First-principles data

compound; symmetry; case; theory; remark; result; experimental value
Mo6PbSe4S4; P-1; +0.5% (001) biaxial strain; WC; doubtful: the average over energy may be far from the value at the Fermi level itself, and can even change the other way; density of states N(E) averaged over approximately EF ± 0.4 eV 0.455 states/eV per atom; -
Al5N3P2; R-3m; -; PET-OMat-S (machine-learned potential); without LO-TO splitting; highest phonon wavenumber at q = 0 (without LO–TO splitting) 601 cm^-1; -
MoZrTiS6; -; sheet; PBE+rVV10L; -; formation energy -1.09 eV per atom; -
Li2CaSiO4; I-42m; -; DFT-PBEsol; -; computed energy band gap 5.36 eV; -
FeNi; P3m1; -; DFT-PBEsol; -; total magnetic moment per atom 1.62 μB/atom; Fe0.5Ni0.5 (alloy, Fm-3m): saturation moment per atom 1.65 μB (magnetisation)
FeCuIr4Se8; F-43m; [001] axis strained uniaxially by -0.5%; DFT-PBE; not the ground state; "density of states N(E) averaged over approximately EF ± 0.4 eV 0.487 states/eV per atom; spin polarization around the Fermi energy -15.31 %; highest spin magnetic moment among all atomic sites 2.988 μ_B; energy relative to the unstrained structure 0.159 meV atom⁻¹; tension-positive uniaxial stress -0.491 GPa"; -
AuCr2FeO4; C2/m; -; hybrid DFT (HSE06); -; highest spin magnetic moment among all atomic sites 3.021 μ_B; -
Rb2MnSn2O6; C2221; -; DFT (r2SCAN); -; total magnetic moment per atom 0.45 μB/atom; -
Pd2AuBi; Fm-3m; -; PET-OMAD-S (machine-learned potential); without LO-TO splitting; highest phonon wavenumber at q = 0 (without LO–TO splitting) 137 cm^-1; -
NaMnSb; P4/nmm; +1% uniaxial strain along [110]; DFT-PBEsol; -; total magnetic moment per atom 0.00 μB/atom; -
CrN; I4/mmm; -3% (001) biaxial strain; DFT-PBEsol; -; "lattice parameter along the a axis 2.798 Å; c lattice constant 4.101 Å; D_calc 6.830 g/cm3; average nearest-neighbor distance 1.978 Å; shortest Cr nearest-neighbour distance 1.978 Å; d_max from Cr to its first coordination shell 2.051 Å"; unstrained CrN (cubic, Fm-3m): density 6.14 g/cm³ (theoretical density)
AlB2-type TaB2; -; -; DFT-PBE; -; "lattice parameter along the a axis 3.099 Å; c lattice constant 3.330 Å; D_calc 12.15 g/cm3; average nearest-neighbor distance 2.007 Å"; a = 3.098, c = 3.225 Å (C32 (AlB2 type)), density 12.6 g/cm³ (298 K)
AlSc3O6; R3; -; DFT-PBE; -; volume per atom 11.0 Å³ per atom; -
BaCrSb2; I4/mmm; -; DFT-PBE; not the ground state; total magnetic moment per atom 0.99 μB/atom; -
W2MoO9; Cmmm; -; SevenNet-l3i5 (machine-learned potential); -; volume per atom 15.6 Å³ per atom; -
La2NiO4; I4/mmm; -; SCAN; -; total magnetic moment per atom 0.16 μB/atom; -
Pb3ZrNb2O9; P4mm; -; DFT (r2SCAN); doubtful: it includes the strain energy of another functional's geometry; formation energy -2.34 eV per atom; -
Cd6PAs3; R-3m; -; DFT-PBEsol; -; "lattice parameter along the a axis 8.789 Å; c lattice constant 11.07 Å; D_calc 6.256 g/cm3; average nearest-neighbor distance 2.675 Å"; -
Ba2ZrSnO6; P4/mmm; ordered P4/mmm structure with 33% unlike-atom pairs; PET-OMat-S (machine-learned potential); -; volume per atom 14.9 Å³ per atom; -
LaNaO2; R-3m; -; B3LYP; -; computed minimum direct band gap 3.821 eV; -
CoNiCu; P3m1; -; DFT (LDA); -; "density of states N(E) averaged over approximately EF ± 0.2 eV 1.130 states/eV per atom; average band velocity magnitude at EF 2.867 10⁵ m/s; spin polarization around the Fermi energy -67.73 %; highest spin magnetic moment among all atomic sites 1.557 μ_B"; -
LaBiFe2O6; R3; spins alternating (0001) planes; DFT (LDA); -; total magnetic moment per atom 0.00 μB/atom; -
SrAu5; P6/mmm; [0001] axis strained uniaxially by -1.5%; DFT-PBE; -; mean ε_trans 0.689 %; -
B1 LiCl; -; 3 GPa; DFT-PBE; -; me* 0.43 m0; -
HfZrTi2N4; Cmmm; -; PET-OMAD-S (machine-learned potential); -; volume per atom 10.5 Å³ per atom; -
WMoS4; P-6m2; -1% (0001) biaxial strain; hybrid DFT (HSE06); -; computed energy band gap 1.35 eV; unstrained WMoS4 (alloy, P63/mmc): band gap 1.4 eV (photoluminescence at ambient conditions)
wurtzite CdS; P63mc; +1.2% biaxial strain in the (11-20) plane; DFT-PBEsol; -; lattice strain perpendicular to the (11-20) planes -1.326 %; -
Pb2ZrTiO6; P4/mmm; -; DFT-PBE; -; volume per atom 13.6 Å³ per atom; -
Cu2FeSnS4; Fmm2; [010]–[100] shear strain: +3.38%; DFT (r2SCAN); -; computed energy band gap 0.21 eV; unstrained Cu2FeSnS4 (I-42m): band gap 1.5 eV
L10 PdZn; P4/mmm; -; DFT-PBEsol; -; "stiffness matrix element C13 149.6 GPa; stiffness matrix element C33 192.9 GPa; stiffness matrix element C44 91.00 GPa; VRH Poisson's ratio 0.338; polycrystalline longitudinal sound velocity 4.893 km s⁻¹; polycrystalline shear wave velocity 2.418 km s⁻¹"; -
Lu2CoZn4Pb4; Pmm2; -; SevenNet-l3i5 (machine-learned potential); -; bulk modulus B0 60 GPa; -
AuAg9InGe; Pm; -; DFT-PBEsol; -; formation energy -0.01 eV per atom; -